Simulation summary

Calculations on FeSi [#198] (on the lattice of RuSi) with GGA-PBEsol yield a net magnetization of 0.52 μB/atom. Measurements on unstrained FeSi (phase not stated) find a saturation moment per atom of 0.1 μB (5 K, disordered alloy, per Fe atom, magnetisation measurements).

Calculations on CoAuAg2 [Pmm2] (spins ferromagnetic) with r²SCAN yield a net magnetization of 0.49 μB/atom.

Calculations on MnAu2 [#139] (+3% biaxial strain in the (001) plane) with GGA-PBEsol yield a net magnetization of 1.33 μB/atom. Measurements on unstrained MnAu2 (I4/mmm) find a saturation moment per atom of 1.16 μB (in a saturating field, field-induced ferromagnetic state, above 20 kOe).

With WC, we obtain for InVTe4 [#187] a net magnetization of 0.23 μB/atom.

With LAK, we obtain for ordered VS0.75Se0.75Te0.5 [#6] a net magnetization of 0.32 μB/atom.

With GGA-PBE, we obtain for Li3Fe3NbO8 [#166] (+0.75% uniaxial strain along [0001]) a net magnetization of 0.93 μB/atom.

Calculations on CrAl3O6 [R3] (at 1.5 GPa) with GGA-PBE yield a net magnetization of 0.30 μB/atom.

With GGA-PBEsol, we obtain for MnCoNiAl [#99] (+1.5% shear strain between [110] and [001]) a net magnetization of 1.13 μB/atom. Experimentally, unstrained MnCoNiAl (alloy, Pm-3m) has a saturation moment per atom of 1.175 μB (5 K, magnetisation isotherm to 50 kOe).

Calculations on FeB2 [#191] with GGA-PBE yield a net magnetization of 0.22 μB/atom.

With GGA-PBE, we obtain for Mo4GaTe8 [#216] (+2% biaxial strain in the (001) plane, other dimensions held) a net magnetization of 0.07 μB/atom.

With r²SCAN, we obtain for MgMnRu3O8 [#186] a net magnetization of 0.00 μB/atom.

With GGA-PBE, we obtain for LiLa2RuO6 [P21/c] (-2.25% biaxial strain in the (010) plane) a net magnetization of 0.30 μB/atom.

Calculations on Mn2IrCu [#47] (+1.2% uniaxial strain along [100]) with GGA-PBE yield a net magnetization of 0.00 μB/atom.

With r²SCAN, we obtain for NiAl4O7 [#63] a net magnetization of 0.17 μB/atom.

With GGA-PBE, we obtain for Ta2TiCrO8 [#44] a net magnetization of 0.33 μB/atom.

Calculations on NiFe2 [#164] (on the lattice of NiAl2) with RPBE yield a net magnetization of 2.19 μB/atom.

With r²SCAN, we obtain for MnFeCo2 [#99] (+0.5% uniaxial strain along [100]) a net magnetization of 2.28 μB/atom.

Calculations on PtNi7 [#12] with GGA-PBEsol yield a net magnetization of 0.60 μB/atom.

Calculations on ordered Zr0.5Ti0.5Cu [#8] (-0.5% uniaxial strain along [001]) with GGA-PBEsol yield a net magnetization of 0.05 μB/atom.

With LDA, we obtain for CoZnCr4O8 [#216] a net magnetization of 1.05 μB/atom.

With GGA-PBE, we obtain for Rh3Co2B2C2 [P63/mmc] a net magnetization of 0.00 μB/atom.

With GGA-PBE, we obtain for NiFe [#187] a net magnetization of 1.55 μB/atom. Measurements on Fe0.5Ni0.5 (alloy, Fm-3m) find a saturation moment per atom of 1.56 μB (single crystal, 300 K, disordered, volume magnetization).

With GGA-PBEsol, we obtain for ReO3-type FeF3 [#221] (-0.8% biaxial strain in the (001) plane) a net magnetization of 1.23 μB/atom.

With LDA, we obtain for Ru2FeV [Fm-3m] a net magnetization of 0.96 μB/atom.

Calculations on BaFe2ZrO6 [P4/mmm] with GGA-PBEsol yield a net magnetization of 0.51 μB/atom.

With r²SCAN, we obtain for MnSe [#216] (spins alternating (111) planes) a net magnetization of 0.00 μB/atom.

Calculations on LiMnPO4 [#43] with mBJ (remark: not the ground state) yield a net magnetization of 0.71 μB/atom.

With GGA-PBE, we obtain for HoSb [Fm-3m] a net magnetization of 1.88 μB/atom.

With optB88-vdW, we obtain for Fe2Si [#194] (at 1.5 GPa) a net magnetization of 1.02 μB/atom.

Calculations on Hf2ZrV2S10 [#160] with GGA-PBEsol yield a net magnetization of 0.22 μB/atom.

Calculations on RbNiRe2O8 [#147] with r²SCAN yield a net magnetization of 0.08 μB/atom.

Calculations on LiCrO2 [#12] with RPBE yield a net magnetization of 0.00 μB/atom.